Simulation summary

GeSiO4 in P2_1 by DFT-PBEsol -> average electron effective mass 0.57 m0
SnGe in R-3m by LAK -> theoretical energy band gap 0.00 eV
aluminium antimonide in Cmcm, +1.5% uniaxial strain along [010] by DFT-PBEsol -> average volume per atom 23.1 Å^3/atom [lab value: unstrained AlSb (F-43m): volume = 28.86 Å³/atom (diffraction)]
ReMoTe4 in P-6m2 by rVV10 -> average volume per atom 27.0 Å^3/atom
WO3 in Pm-3m, +2.4% uniaxial strain along [111], other dimensions held by DFT-PBEsol -> E_strained − E_unstrained 7.758 meV atom⁻¹, σ_uniaxial (tensile > 0) 7.866 GPa
MgCd2S3 in P63mc, +1% biaxial strain in the (10-10) plane by DFT (LDA) -> average volume per atom 24.0 Å^3/atom
TaW in Cmmm, -1.2% biaxial strain in the (100) plane by EAM (force field) -> lowest zone-center optical phonon frequency (negative if imaginary) 103.2 cm^-1
LiSbS3 in R3c by DFT-PBE -> bulk modulus B_0 44 GPa
B3 zinc monoxide, -4.5% biaxial strain in the (110) plane by Tersoff (force field) -> E_strained − E_unstrained 9.007 meV atom⁻¹, mean in-plane normal stress in the tension-positive convention -1.865 GPa
B4 magnesium monosulfide by DFT-PBEsol -> theoretical energy band gap 3.31 eV
Mg4CdO5 in I-4m2 by DFT-PBEsol -> average volume per atom 12.7 Å^3/atom
magnesium germanium nitride in R3m, at 10 GPa by GW (G0W0@PBE) -> theoretical energy band gap 1.74 eV [lab value: MgGeN2 (Pna21): band gap = 4.28 eV (film, optical transmittance)]
AgAu in Pmmn by EAM (force field) -> average volume per atom 16.8 Å^3/atom
TiHfPb2O6 in P4mm by DFT-PBEsol (remark: doubtful) -> average electron effective mass 0.47 m0
Hf2ZrNbSe8 in P-4m2 by DFT-PBE (remark: doubtful) -> density of electronic states g(E) within roughly 0.4 eV on either side of the Fermi level 0.363 states/eV per atom
ZnSr2N2 in I4/mmm, +1% biaxial strain in the (100) plane by DFT-PBEsol -> lowest zone-center optical phonon frequency (negative if imaginary) 108.6 cm^-1
Ru2CaSrO6 in I-42m, -3% uniaxial strain along [100] by SevenNet-l3i5 (machine-learned potential) -> average volume per atom 12.0 Å^3/atom
BiCr2 in I4/mmm by DFT-PBEsol (remark: doubtful) -> lowest zone-center optical phonon frequency (negative if imaginary) -102.8 cm^-1
NbTaN2 in Pmm2 by WC -> density of electronic states g(E) within roughly 0.2 eV on either side of the Fermi level 0.067 states/eV per atom
MoSeO4 in P2/m, at 7.5 GPa by MS2 -> total magnetic moment per atom 0.00 μ_B/atom
AuGa3In2Sb6 in P3m1 by DFT (LDA) -> average volume per atom 29.7 Å^3/atom
ThSi2 in P6/mmm by DFT-PBEsol -> density of electronic states g(E) within roughly 0.2 eV on either side of the Fermi level 0.521 states/eV per atom, average Fermi velocity 5.961 10⁵ m/s, isotropic shear modulus μ (Hill approximation) 52.27 GPa, E_Hill 136.6 GPa, ΔE (vs. I41/amd phase) -8.42 meV atom⁻¹, ν_VRH 0.306
MoCrN2 in R-3m by MACE-MPA-0 (machine-learned potential) (remark: not the ground state) -> elastic stiffness coefficient c44 120.5 GPa, ν_VRH 0.324, polycrystalline P-wave velocity 6.667 km s⁻¹, transverse elastic wave velocity in the polycrystal 3.404 km s⁻¹, θ_D from elastic constants 533.8 K
SnAuSc in F-43m, on the lattice of LuAuSn by DFT-PBEsol -> bulk modulus B_0 70 GPa